{"formula": "δ′-niobium nitride", "sg": "No. 194", "observed": "volume = 10.55 Å³/atom (diffraction)", "xc": "HSE06", "V/N [Å³ per atom]": 10.6}
{"formula": "RbCl2", "sg": "No. 2", "xc": "PET-MAD-S 1.6 (machine-learned potential)", "V/N [Å³ per atom]": 35.9}